Computed values

Calculations on CdZn3S4 [P-43m] with HSE06+D3 yield a calculated band gap of 3.04 eV. In experiments on Cd0.25Zn0.75S (alloy, P63mc), the band gap is 3.2 eV (film, optical absorption). With DFT (r2SCAN), we obtain for the (1-11) surface of Y16Al15CrO48 [P-1] a surface energy of 1.68 J/m2. With DFT (r2SCAN), we obtain for Hf2TcRh [Fm-3m] an energy of formation of -0.83 eV/atom. Calculations on a C_i center in hexagonal Nb3AlC2 [P63/mmc] with DFT (r2SCAN) yield a binding energy of one added C atom of -1.25 eV, a volume that one added C atom takes up of 6.1 Å³ and a change of the cell's net moment with one C atom added of 0.00 μB.